## monoclinic Sn₃Pb₃Se₂Te₄ in C2/m, -1.5% biaxial strain in the (010) plane
HSE06 hybrid DFT results
theoretical minimum direct band gap: 0.407 eV

## rhombohedral ZnGaInO₄ in R3m
DD-r2SCANH results
theoretical minimum direct band gap: 4.021 eV
observed: ZnGaInO4 (R-3m): band gap = 3.27 eV (powder, optical gap)

## tetragonal SnCdAuCuTe₄ in I4̄
revPBE0 results
theoretical minimum direct band gap: 0.985 eV

## tetragonal Pt₂Ti₂GeSi in P4̄m2
HSE12s results
theoretical minimum direct band gap: 1.578 eV

## CdZn5S4Se2 in P3m1, +4.5% shear strain between [0001] and [11-20]
DD-PBE0 results
theoretical minimum direct band gap: 2.609 eV

## MgLaAgP2 in P3m1, on the lattice of MgLaAuP2
HSE06 hybrid DFT results
theoretical minimum direct band gap: 2.028 eV

## Cd3Zn2Se2Te3 in R3m
DFT-LDA results
remark: doubtful: the gap is so narrow that the bands may be crossed or inverted
theoretical minimum direct band gap: 0.087 eV

## In3P2N in I-4m2
HSE06 hybrid DFT results
theoretical minimum direct band gap: 0.338 eV

## triclinic Zn₂Ge₂P₂SbAs in P1, +2.4% biaxial strain in the (001) plane, other dimensions held
DD-RSH-CAM+SOC results
theoretical minimum direct band gap: 0.823 eV

## cubic Mg₃NBi in Pm3̄m
HSE06 hybrid DFT results
theoretical minimum direct band gap: 1.452 eV

## rhombohedral Al₂GaSc₂N₅ in R3m, on the lattice of Sc2InAl2N5
GW (G0W0 from r2SCAN) results
theoretical minimum direct band gap: 2.878 eV

## tetragonal In₂Ba₃O₆ in I4/mmm, +2% uniaxial strain along [110]
r2SCAN50 results
theoretical minimum direct band gap: 5.649 eV

## orthorhombic Ga₃NP₂ in Imm2
DFT-LDA results
theoretical minimum direct band gap: 0.289 eV

## PtNi3O6 in R3, +3% biaxial strain in the (0001) plane, other dimensions held
LDA+U results
theoretical minimum direct band gap: 0.433 eV

## tetragonal MgCaO₂ in P4/nmm
evGW0@r2SCAN results
theoretical minimum direct band gap: 5.329 eV

## rhombohedral NaKO₆At₂ in R3
HSE06 hybrid DFT results
theoretical minimum direct band gap: 2.538 eV

## trigonal ZrKCsF₆ in P312, -1.5% biaxial strain in the (10-10) plane
HSEsol results
theoretical minimum direct band gap: 8.918 eV

## monoclinic SrO₂ in C2/c
GLLB-SC results
theoretical minimum direct band gap: 5.885 eV

## triclinic In₂ZnS₂Se₂ in P1
HSE06 hybrid DFT results
theoretical minimum direct band gap: 2.186 eV

## orthorhombic SnSTe in I2₁2₁2₁, -3% uniaxial strain along [100], other dimensions held
HSE06 hybrid DFT results
theoretical minimum direct band gap: 1.760 eV
E(ε) − E(0): 2.909 meV atom⁻¹
uniaxial stress (tension positive): -0.882 GPa

## orthorhombic Al₅P₄As in Imm2
HSE06 hybrid DFT results
theoretical minimum direct band gap: 2.165 eV

## orthorhombic NbScO₄ in Cmc2₁, +0.8% biaxial strain in the (001) plane
vdW-DF3-opt2 results
theoretical minimum direct band gap: 3.026 eV
observed: unstrained NbScO4 (monoclinic wolframite-type, P2/c): band gap = 4.8 eV (powder, UV-vis diffuse reflectance)

## tetragonal InBN₂ in P4̄m2, +1.5% uniaxial strain along [001]
DD-RSH-CAM results
theoretical minimum direct band gap: 1.804 eV

## rhombohedral Al₂Sc₅N₇ in R3̄m, +1% biaxial strain in the (0001) plane
HISS results
theoretical minimum direct band gap: 3.177 eV